{"compound": "VTe2", "system": "sheet, two layers, parallel, Te over a hollow", "method": "DFT (LDA)", "total magnetic moment per atom [Bohr magnetons per atom]": 0.26}
{"compound": "2H-CuAlO2", "space_group": "P63/mmc", "method": "PW91", "remark": "doubtful", "orientationally averaged effective hole mass (harmonic average) [mₑ]": 4.792, "lab value": "CuAlO2 (delafossite 3R, R-3m): hole mass 0.9 m_e (single crystal, in the basal plane, 300 K, ARPES)"}